{"formula": "Sn3TeSeI2", "sg": "Cm, No. 8", "xc": "LDA", "formation energy [eV/atom]": -0.51}
{"formula": "MoVCu2Ge4", "sg": "P4mm", "xc": "PBEsol", "formation energy [eV/atom]": -0.13}
{"formula": "BeZnGe2As4", "sg": "I-42m", "case": "on the lattice of BeZnSn2As4", "xc": "HSE06", "calculated band gap [eV]": 0.18}
{"formula": "Sr2AgGa", "sg": "Amm2, No. 38", "xc": "PBEsol", "electronic DOS in a window of about ±0.2 eV centered on the Fermi energy [states/eV per atom]": 0.787, "average electron speed at the Fermi level [10⁵ m/s]": 3.908, "modulus of rigidity (Hill average) [GPa]": 12.47, "isotropic Young's modulus in the Voigt–Reuss–Hill (VRH) scheme [GPa]": 32.96, "unscreened plasma energy averaged over polarisation directions [eV]": 3.814, "orientation-averaged ρλ product [10⁻¹⁶ Ω m²]": 16.72}
{"formula": "ZrPtGe", "sg": "F-43m, No. 216", "case": "at p = 3 GPa", "measured": "ZrPtGe (Pnma) at ambient pressure: volume 16.91 Å³/atom (295 K, diffraction)", "xc": "r2SCAN", "V/N [Å3/atom]": 19.2}
{"formula": "SnSi5", "sg": "I-4m2, No. 119", "xc": "HSE06", "calculated band gap [eV]": 0.92}
{"formula": "WVGeSi3", "sg": "Cm, No. 8", "xc": "r2SCAN", "electron-phonon resistivity at 300 K [μΩ·cm]": 16.6}
{"formula": "MnAs2", "sg": "Pnnm, No. 58", "xc": "N12-SX", "net magnetization [Bohr magnetons per atom]": 0.33}
{"formula": "MgZn2O3", "sg": "I4/mmm, No. 139", "case": "biaxially strained by +0.8% in the (001) plane", "xc": "PET-MAD-S 1.6 (machine-learned potential)", "average κ_L at 300 K [W/(m·K)]": 11.90, "in-plane (⊥ c) lattice thermal conductivity at 300 K [W/(m·K)]": 12.74, "κ_l,avg (300 K, no isotope scattering) [W/(m·K)]": 12.06}
{"formula": "Au3Li", "sg": "P4/mmm, No. 123", "xc": "BEEF-vdW", "lowest Γ-point phonon frequency excluding acoustic modes (imaginary reported as negative) [cm⁻¹]": 45.04}
{"formula": "AgPt", "sg": "P4/nmm, No. 129", "xc": "PBEsol", "V/N [Å3/atom]": 15.7}
{"formula": "NbSnS2Se2", "sg": "P-6m2, No. 187", "xc": "LDA+SOC", "electronic DOS in a window of about ±0.2 eV centered on the Fermi energy [states/eV per atom]": 0.592}
{"formula": "BaPtPb3", "sg": "I4mm, No. 107", "xc": "PBEsol", "remark": "doubtful", "electronic DOS in a window of about ±0.2 eV centered on the Fermi energy [states/eV per atom]": 0.360}
{"formula": "CaSe2", "sg": "C2/c, No. 15", "xc": "PBEsol", "V/N [Å3/atom]": 24.8}
{"formula": "K2O", "sg": "P4_2/mnm, No. 136", "xc": "LDA", "remark": "doubtful", "m_h* (harmonic average over directions) [m_0]": 2.551}
{"formula": "Cu2ZnSnSeTe3", "sg": "Cm, No. 8", "case": "biaxially strained by +1% in the (001) plane", "xc": "PBEsol", "electronic DOS in a window of about ±0.2 eV centered on the Fermi energy [states/eV per atom]": 0.093, "E_strained − E_unstrained [meV atom⁻¹]": 1.043, "average in-plane normal stress (+ tensile, − compressive) [GPa]": 0.610}